Calculated properties

| compound | symmetry | system | observed | theory | result |
|---|---|---|---|---|---|
| cubic ReO₃ | - | under biaxial strain of -2% in the (111) plane | unstrained ReO3 (Pm-3m): plasma energy = 5.5 eV | r2SCAN | ⟨vF⟩ 9.060 10⁵ m/s; orientationally averaged unscreened plasma frequency 5.960 eV; Drude ħω_p (ab-plane component) 5.903 eV; c-axis unscreened plasma energy 6.072 eV; orientation-averaged ρλ product 12.71 10⁻¹⁶ Ω m²; ρλ perpendicular to the c-axis 12.84 10⁻¹⁶ Ω m² |
| Ba2LaIrO6 | R-3 | - | - | PBEsol | net spin moment 0.20 μ_B/atom |
| Mo2ZrCN2 | P3m1 | on the lattice of Hf2ZrCN2 | - | PBEsol | calculated energy gap 0.00 eV |
| zinc-blende ZnS | F-43m | at 9 GPa | ZnS (sphalerite, F-43m) at ambient pressure: band gap = 3.6 eV | B3LYP | calculated smallest direct gap 4.090 eV |
| greenockite (CdS) | - | under 1.5 GPa | CdS (B4 (α-ZnS type), P63mc) at ambient pressure: C12 = 52.08 GPa (300 K); CdS (P63mc) at ambient pressure: Young's modulus = 42 GPa, C11 = 90.7 GPa; CdS (hexagonal, P63mc) at ambient pressure: shear modulus = 15 GPa (293 K, polycrystal average from single-crystal data), C13 = 46.16 GPa (single crystal, 298 K), C33 = 93.8 GPa (single crystal, constant electric field) | PET-OMAD-S (machine-learned potential) | Hill shear modulus 15.21 GPa; Hill Young's modulus EH 42.42 GPa; elastic constant C11 87.92 GPa; elastic constant C12 60.14 GPa; elastic constant C13 51.14 GPa; elastic constant C33 99.98 GPa |
| ordered Ge₀.₂₅Si₀.₇₅ | P3m1 | under biaxial strain of -0.8% in the (0001) plane | - | GW (G₀W₀@PBE) | calculated smallest direct gap 1.428 eV |
| cubic TiH₂ | - | - | a = 4.46 Å (γ, face-centred cubic), density = 3.75 g/cm³ (fcc) | PBEsol | a-axis lattice constant 4.376 Å; calculated density 3.954 g cm⁻³; mean nearest-neighbor separation 1.895 Å; shortest H–X distance (X in the first shell) 1.895 Å; maximum distance from H to its first-shell neighbors 1.895 Å |
| zinc-blende CdTe | F-43m | - | electron mass = 0.11 m_e (298 K) | WC | average electron effective mass 0.05 m0 |